First-principles data

According to DFT-LDA, a neutral In-on-Ni antisite in Ni2In3 (P-3m1) (30-atom cell) has an electronic DOS in a window of about ±0.4 eV centered on the Fermi energy of 0.272 states/eV per atom.

At the PET-OMAD-S (machine-learned potential) level, As<sub>4</sub>PdPt (P-1) shows a ΔE<sub>f</sub> of -0.28 eV per atom.

At the r2SCAN+rVV10 level, rhombohedral Cl<sub>3</sub>Cr (R-3) shows a max. atomic spin moment m<sub>s</sub> of 2.955 Bohr magnetons. In experiments on it, the ordered moment is 2.86 μB (single crystal, for Cr, 5.5 K, single-crystal neutron diffraction).

According to GGA-PBE, a slab model of the (0001) surface of Ag<sub>3</sub>Au (≈9 Å thick, Ag → Mg substitution at the outermost Ag sites) (remark: doubtful) has an electronic DOS in a window of about ±0.2 eV centered on the Fermi energy of 0.281 states/eV per atom.